First-principles data

Calculations on L10 NiFe (uniaxial strain ∥ [100]: +0.5%) with MACE-MPA-0 (machine-learned potential) yield a mean atomic volume of 11.4 Å³/atom. Experiment gives unstrained NiFe (P4/mmm) a volume of 11.49 Å³/atom (diffraction).
With rSCAN, we obtain for tetragonal LaYAl2O6 [I-42m] a calculated E_g of 4.17 eV.
With PBE+D3(BJ), we obtain for trigonal Hf3ZrS3Se5 [P3m1] ((0001) plane strained biaxially by +3.6%, remaining dimensions unchanged) a mean distance to the closest neighbouring atom of 2.636 Å, a minimum first-shell distance around Se of 2.702 Å and a first-shell Se bond distance (max.) of 2.704 Å.
Calculations on monoclinic MgPb4Se3Te2 [Cm] with SevenNet-l3i5 (machine-learned potential) yield a mean atomic volume of 30.6 Å³/atom.
Calculations on tetragonal ThMn2Si2 [I4/mmm] with DFT (LDA) (remark: not the ground state) yield a DOS within ~0.2 eV of E_F of 0.841 states/eV per atom, a spin polarization around the Fermi energy of -23.62 % and a largest on-site spin moment of 1.508 μ_B. Experiment gives it an ordered moment of 1.75 μB (tetragonal, for Mn).
Calculations on monoclinic Cr3MnSe4 [P2/m] with PET-OMat-S (machine-learned potential) yield a mean atomic volume of 19.3 Å³/atom.
With WC, we obtain for rhombohedral lanthanum orthoferrite [R-3c] a DOS within ~0.2 eV of E_F of 0.510 states/eV per atom, a spin polarization around the Fermi energy of -65.69 % and a largest on-site spin moment of 2.483 μ_B. As measured, LaFeO3 (Pnma) has an ordered moment of 4.4 μB (for Fe, at 110 K, by neutron diffraction, on a polycrystal).
With DFT-PBE, we obtain for monoclinic caustic soda (uniaxial strain ∥ [100]: -1%) a calculated E_g of 2.85 eV.
Calculations on monoclinic CuC5N3H4S [P21] (pressure: 4 GPa) with PBE+D3(BJ) yield a cell length a of 3.490 Å, a b of 10.29 Å, a lattice parameter c of 7.806 Å, a ρ_calc of 2.443 g/cc and a mean distance to the closest neighbouring atom of 1.229 Å.
Calculations on wurtzite InAs [P63mc] with GFN1-xTB (tight binding) yield a G_H of 14.79 GPa, an E_VRH of 40.59 GPa, a second-order elastic constant C11 of 73.54 GPa, a second-order elastic constant C12 of 44.27 GPa, a second-order elastic constant C13 of 37.72 GPa and a second-order elastic constant C33 of 90.87 GPa. When InAs (F-43m) is measured, the shear modulus is 28 GPa and the Young's modulus is 74 GPa.
Calculations on 1T-platinum(IV) selenide [P-3m1] with DFT (LDA) yield a DOS within ~0.2 eV of E_F of 0.266 states/eV per atom.
Calculations on cubic InAlO3 [Pm-3m] with DFT-PBE yield a G_H of 81.54 GPa, an E_VRH of 212.4 GPa, a second-order elastic constant C11 of 265.6 GPa, a second-order elastic constant C12 of 136.1 GPa, a second-order elastic constant C44 of 95.11 GPa and a polycrystalline Poisson's ratio ν (Hill average) of 0.302.
With RPBE, we obtain for Sb [Pm-3m] (at 0.5 GPa) an electronic DOS g(E_F) of 0.491 states/eV per atom, an average Fermi velocity of 16.02 10⁵ m/s, a G_H of 24.68 GPa, an E_VRH of 64.44 GPa, a second-order elastic constant C11 of 138.5 GPa and a second-order elastic constant C12 of 13.64 GPa. In the lab, Sb (R-3m) at ambient pressure shows a Young's modulus of 77.9 GPa (as-cast). In the lab, Sb (trigonal, R-3m) at ambient pressure shows a shear modulus of 20 GPa.
Calculations on hexagonal KZnCO3F [P-6m2] with GW (G0W0@PBE) yield a calculated smallest valence-to-conduction band gap at the same k-point of 3.614 eV.
With GFN1-xTB (tight binding), we obtain for rhombohedral Si5Ge3Sn2 [R3m] (pressure: 2 GPa) a mean atomic volume of 23.7 Å³/atom.
Calculations on monoclinic Li2NiAlO4 [C2/m] (-3% equibiaxial strain in (001)) with DFT-PBEsol yield a mean atomic volume of 7.9 Å³/atom.
Calculations on trigonal Bi5SbSe3Te3 [P3m1] with r²SCAN+rVV10 yield a second-order elastic constant C44 of 23.68 GPa and a polycrystalline Poisson's ratio ν (Hill average) of 0.250.
Calculations on orthorhombic CdSn5Se6 [Cmm2] with DFT (LDA) yield a DOS within ~0.4 eV of E_F of 0.225 states/eV per atom.
With DFT (LDA), we obtain for LiAuF6 [R-3] (+1.6% biaxial strain in the (0001) plane) a minimum optical phonon frequency ω_min at the Γ point (imaginary modes negative) of 169.5 cm-1.
With DFT (LDA), we obtain for tetragonal BaCaW2O8 [I-4] (pressure: 10 GPa) (remark: doubtful) a hole eff. mass (directional harmonic avg.) of 1.748 m₀.
With DFT-PBEsol, we obtain for rhombohedral In2GaAlS6 [R3] a mean atomic volume of 19.7 Å³/atom.
With HSE06@PBE, we obtain for rhombohedral Bi2STe2 [R3m] (pressure: 4.5 GPa) a calculated smallest valence-to-conduction band gap at the same k-point of 0.790 eV. Experimentally, Bi2STe2 (R-3m) at ambient pressure has a band gap of 0.22 eV (polycrystal, from the Seebeck coefficient against temperature).
With MACE-MPA-0 (machine-learned potential), we obtain for monoclinic SnSi2O6 [C2] a mean atomic volume of 14.9 Å³/atom.
Calculations on monoclinic hafnium zirconate [P21/c] with DFT-PBEsol yield a structural energy difference relative to the Pban form of 29.83 meV per atom.